SCAN+rVV10 run on tetragonal As [P4_2/mnm] finished: mean atomic volume = 20 Å³/atom [experimental value: As (R-3m): volume 21.52 Å³/atom (299 K, diffraction)]
HSE06 hybrid DFT run on thortveitite-type Sc2Si2O7, under 7.5 GPa finished: mean atomic volume = 11 Å³/atom [experimental value: Sc2Si2O7 (C2/m) at ambient pressure: volume 11.47 Å³/atom (diffraction)]
r2SCAN meta-GGA run on 36H-SiC [P3m1], -0.75% biaxial strain in the (0001) plane finished: mean atomic volume = 10 Å³/atom [experimental value: unstrained SiC (P3m1): volume 10.33 Å³/atom (diffraction)]
r2SCAN meta-GGA run on tetragonal Au1 La1 Pt1 Zn2 [P4/nmm] finished: mean atomic volume = 20 Å³/atom
rVV10 run on alpha-O [C2/m], +1% uniaxial strain along [010] finished: mean atomic volume = 17 Å³/atom
r²SCAN+D3(BJ) run on C16H4I4N4 [P-1], at 1.5 GPa finished: mean atomic volume = 14 Å³/atom
DFT (PBEsol) run on PbGe2SSe2 [Imm2], at 6 GPa finished: mean atomic volume = 21 Å³/atom
r²SCAN-L run on trigonal Hf1 O6 Sn2 [P-31m] finished: mean atomic volume = 12 Å³/atom
vdW-DF2 run on monoclinic Be1 P1 Sb1 Sn1 [Cc] finished: mean atomic volume = 26 Å³/atom
SCAN+rVV10 run on rhombohedral Al3 Ga1 Mn3 O12 Y1 [R-3], parallel spin configuration finished: mean atomic volume = 9 Å³/atom
r2SCAN meta-GGA run on tetragonal Ir1 Mn1 Mo1 Ta1 [P4/nmm] (remark: doubtful) finished: mean atomic volume = 15 Å³/atom
MACE-MPA-0 (machine-learned potential) run on Sc2ZnAl [P4/mmm] finished: mean atomic volume = 19 Å³/atom